Calculated properties

Q: What does BLYP give for RbScTiO₄ (rubidium scandium titanium oxide) in #107?
A: The calculated band-gap energy is 1.81 eV.

Q: What does r2SCAN give for ScAlO₃ (scandium aluminum oxide) in #12 (+0.8% biaxial strain in the (001) plane)?
A: The calculated band-gap energy is 4.83 eV.

In the lab, LuPO4 (I41/amd) at ambient pressure shows an optical gap of 8.6 eV (host exciton creation energy).
Task: estimate the PBE result for zircon-type LuPO₄ in #141 (at 15 GPa).
Answer: calculated band-gap energy 6.76 eV

Task: estimate the LDA result for ZrSnO₄ (zirconium tin oxide) in #164 (-1.5% biaxial strain in the (0001) plane).
Answer: calculated band-gap energy 2.53 eV

Task: estimate the GW (G0W0@PBEsol) result for InAlPAs in Pmm2.
Answer: calculated band-gap energy 1.66 eV

Q: What does LDA give for In₂Ga₂PAs₃ in #6?
A: The calculated band-gap energy is 0.00 eV.

Task: estimate the HSE06 result for cubic K₂SnBr₆.
Answer: calculated band-gap energy 2.14 eV

In experiments on unstrained ZrTiO4 (alloy, Pbcn), the band gap is 3.65 eV (diffuse reflectance at room temperature).
Task: estimate the HSE06 result for ZrTiO₄ (zirconium titanium oxide) in #119 (on the lattice of HfZrO4).
Answer: calculated band-gap energy 3.60 eV

Task: estimate the LDA (VWN) result for TaPtSi in F-43m (on the lattice of TaNiSi).
Answer: calculated band-gap energy 0.00 eV

Q: What does MS2 give for PtPb3Se3Te in P4/mmm?
A: The calculated band-gap energy is 0.00 eV.

Q: What does PBEsol give for a 2D sheet of CuTe₂I?
A: The calculated band-gap energy is 0.96 eV.

Task: estimate the LDA result for BiNbTe5 in Pm.
Answer: calculated band-gap energy 0.52 eV

Task: estimate the PBEsol result for intermetallic Fe₈Co₅Ni₃ in #10.
Answer: calculated band-gap energy 0.00 eV

Task: estimate the r2SCAN result for Zn₄SeSTe₂ in #10.
Answer: calculated band-gap energy 0.00 eV

Q: What does PBE give for Cd₄HgSe₂Te₃ in #44 (+0.5% biaxial strain in the (100) plane) (remark: doubtful: the gap is so narrow that the bands may be crossed or inverted)?
A: The calculated band-gap energy is 0.04 eV.

Task: estimate the LDA result for InCrBr₃ (indium chromium bromide) in #14 (-0.5% biaxial strain in the (001) plane).
Answer: calculated band-gap energy 0.16 eV